First-principles data

antifluorite Li2Te in Fm-3m was studied in r2SCANh, where its cell parameter a equals 6.512 Å. Experiment gives Li2Te (Fm-3m) a = 6.5 Å (fluorite, X-ray diffraction).
alpha-PtTi was studied in LAK, where its cell parameter a equals 4.641 Å, its cell length b equals 2.802 Å and its lattice parameter c equals 4.896 Å. Measurements on it find a = 4.59 Å (powder, X-ray diffraction, on the paper's own axes).
D022 tantalum trialuminide was studied in r2SCANh, where its cell parameter a equals 3.829 Å and its lattice parameter c equals 8.498 Å. Experiment gives it a = 5.433 Å (D0_22 type, larger face-centred cell).
CdSmCsSe3 in Cmcm was studied in PBE0, where its cell parameter a equals 4.343 Å, its cell length b equals 16.208 Å and its lattice parameter c equals 11.312 Å. Experimentally, it has a = 4.3, b = 15.779, c = 11.201 Å (153 K, diffraction, on the paper's own axes).
Within HSE06+D3, lithium zinc phosphide (LiZnP) in F-43m is found to have a cell parameter a of 5.617 Å. In experiments on it, a = 5.779 Å (MgAgAs type).
Within B3LYP, In4Ba5Te4S7 in Imm2 is found to have a cell parameter a of 4.461 Å, a cell length b of 40.475 Å and a lattice parameter c of 7.593 Å. Experimentally, it has a = 4.376, b = 39.11, c = 7.345 Å (293 K, diffraction, on the paper's own axes).
2H-tungsten diselenide in P63/mmc was studied in HSE06, where its cell parameter a equals 3.287 Å and its lattice parameter c equals 14.730 Å. Experiment gives it a = 3.289, c = 12.988 Å.
cassiterite (tin dioxide) was studied in r²SCAN, where its cell parameter a equals 4.763 Å. As measured, SnO2 (P42/mnm) has a = 4.737, c = 3.185 Å (tetragonal).
Within revPBE+D3, CuTlSe2 in I-42d is found to have a cell parameter a of 5.860 Å and a lattice parameter c of 11.769 Å. Experimentally, CuTlSe2 (I-42d) has a = 5.844, c = 11.65 Å (chalcopyrite, L.T., 298 K).
Cs2SO4 in Pnma was studied in r2SCAN+D4, where its cell parameter a equals 8.228 Å, its cell length b equals 6.236 Å and its lattice parameter c equals 10.911 Å. When Cs2SO4 (Pnma) is measured, a = 8.239, b = 6.256, c = 10.937 Å (diffraction, on the paper's own axes).
Within r2SCAN+D4, KTP-type thallium titanyl phosphate is found to have a cell parameter a of 13.029 Å, a cell length b of 6.568 Å and a lattice parameter c of 10.494 Å. When TlTiO(PO4) (Pna21) is measured, a = 12.906, b = 6.468, c = 10.519 Å (293 K, diffraction, on the paper's own axes).
Within BEEF-vdW, cubic silicon pyrophosphate in Pa-3 is found to have a cell parameter a of 7.719 Å. Measurements on SiP2O7 (Pa-3) find a = 7.48 Å (K6_1 type).
Within r2SCAN0, ZnBa2Si2O7 in C2/c is found to have a cell parameter a of 8.401 Å, a cell length b of 10.704 Å, a lattice parameter c of 8.413 Å and a β of 110.98 deg.
CdCl2-type cobalt(II) chloride was studied in RPBE (remark: it relaxed far from the starting structure), where its cell parameter a equals 3.631 Å and its lattice parameter c equals 21.521 Å. Measurements on it find a = 3.544 Å (CdCl2 type).
Within r²SCAN, C14 Mn2Ti is found to have a cell parameter a of 4.985 Å and a lattice parameter c of 7.910 Å. Experiment gives it a = 4.825, c = 7.917 Å (C14).
Within r²SCAN, Laves phase Bi2Rb is found to have a cell parameter a of 9.628 Å. In experiments on Bi2Rb (Fd-3m), a = 9.601 Å (C15 Cu2Mg type).
Within r2SCANh, InNaTe2 in I4/mcm is found to have a cell parameter a of 8.372 Å and a lattice parameter c of 7.247 Å. As measured, it has a = 8.33, c = 7.27 Å.
rocksalt vanadium monoxide in Fm-3m was studied in PBEsol, where its cell parameter a equals 4.186 Å. Measurements on VO (Fm-3m) find a = 4.062 Å (cubic).
Within PBE, calcium titanium silicate (CaTiSiO5) in C2/c is found to have a cell parameter a of 6.663 Å, a cell length b of 8.758 Å, a lattice parameter c of 7.121 Å and a β of 114.09 deg.
Within r²SCAN, HgIn2Se4 in I-4 is found to have a cell parameter a of 5.943 Å and a lattice parameter c of 11.661 Å. Experimentally, HgIn2Se4 (I-4) has a = 5.752 Å (tetragonal).
Within HSE06+D3, Na3As-type sodium antimonide is found to have a cell parameter a of 5.178 Å and a lattice parameter c of 9.152 Å. Experimentally, it has a = 5.355, c = 9.496 Å (Na3As type).
orthorhombic bixbyite manganese sesquioxide was studied in r2SCAN+U, where its cell parameter a equals 9.476 Å, its cell length b equals 9.482 Å and its lattice parameter c equals 9.443 Å. Experimentally, it has a = 9.405, b = 9.423, c = 9.416 Å (diffraction, on the paper's own axes).
barium chromate (BaCrO4) in Pnma was studied in PBEsol, where its cell parameter a equals 9.024 Å, its cell length b equals 5.481 Å and its lattice parameter c equals 7.275 Å. When BaCrO4 (Pnma) is measured, a = 9.103, b = 5.526, c = 7.337 Å (diffraction, on the paper's own axes).
Within PBE0, B2 LaMg in Pm-3m is found to have a cell parameter a of 3.980 Å. When it is measured, a = 3.965 Å (diffraction).
monoclinic arsenic tritelluride was studied in B3LYP (remark: it relaxed far from the starting structure), where its cell parameter a equals 27.806 Å, its cell length b equals 4.069 Å, its lattice parameter c equals 11.126 Å and its β equals 94.44 deg. When it is measured, a = 14.4 Å (300 K, on the paper's own axes).
nickel orthoborate (Ni3(BO3)2) in Pnnm was studied in revPBE, where its cell parameter a equals 4.504 Å, its cell length b equals 5.531 Å and its lattice parameter c equals 8.431 Å. In experiments on Ni3(BO3)2 (Pnnm), a = 4.459, b = 5.396, c = 8.297 Å (diffraction, on the paper's own axes).
D024 Pd3Zr in P63/mmc was studied in r2SCANh, where its cell parameter a equals 5.632 Å and its lattice parameter c equals 9.254 Å. As measured, it has a = 5.612, c = 9.235 Å.
Within r²SCAN, Bi4Pd3Ce3 in I-43d is found to have a cell parameter a of 10.106 Å. As measured, it has a = 10.052 Å (X-ray diffraction).
yttrium disilicide (YSi2) in P6/mmm was studied in optB86b-vdW, where its cell parameter a equals 4.091 Å and its lattice parameter c equals 3.929 Å. Experiment gives it a = 3.83, c = 4.14 Å (diffraction).
Within PBEsol, delafossite palladium cobaltate in R-3m is found to have a cell parameter a of 2.815 Å and a lattice parameter c of 17.620 Å. In the lab, it shows a = 2.83, c = 17.743 Å (delafossite).
Within r²SCAN, schreibersite (triiron phosphide) is found to have a cell parameter a of 9.115 Å and a lattice parameter c of 4.377 Å. In experiments on it, a = 9.107, c = 4.46 Å (tetragonal).
Within rVV10, SnF4 in I4/mmm is found to have a cell parameter a of 4.145 Å and a lattice parameter c of 7.835 Å. Experimentally, it has a = 4.044 Å (powder, Guinier-de Wolff X-ray diffraction).